tetragonal ordered In₀.₂₅Ga₀.₇₅N in P4̄m2, uniaxial [100] strain of +0.75%
functional: GFN1-xTB (tight binding)
atomic volume: 13.9 Å³ per atom

cubic Fe₃Ge in Fm3̄m
functional: BEEF-vdW
magnetization M: 1.48 Bohr magnetons per atom
experiment: saturation moment per atom 1.323 μB (saturation magnetisation)

Sr3STe2 in I4/mmm
functional: WC
calculated bandgap: 1.72 eV

tetragonal Mg₂ZnHgS₄ in P4̄2m
functional: GGA-PBEsol
remark: without LO-TO splitting
highest optical phonon frequency at Γ: 350 1/cm